ideal beta-cristobalite SiO2 by r2SCAN → atomic volume 16.9 Å³ per atom; vs measured: volume 15.04 Å³/atom (diffraction)
K2NiF4-type Sr2SnO4 (No. 139), pressurized to 6 GPa by LAK → atomic volume 14.5 Å³ per atom
AgIn2F7 (No. 166), uniaxial strain ε = -1.5% along [0001] by HSE06 → atomic volume 13.5 Å³ per atom
Hg2Sn2S3Te (Cm) by SevenNet-0 (machine-learned potential) → atomic volume 27.3 Å³ per atom
TaW2Sn (No. 40) by r2SCAN → atomic volume 17.2 Å³ per atom
CS2 (No. 136) by optB88-vdW → atomic volume 26.0 Å³ per atom
B2 SrSe by r2SCAN → atomic volume 27.6 Å³ per atom; vs measured: SrSe (Fm-3m): volume 30.23 Å³/atom (diffraction)
NaScAg2Cl6 (No. 146), pressurized to 6 GPa by PBEsol → atomic volume 20.4 Å³ per atom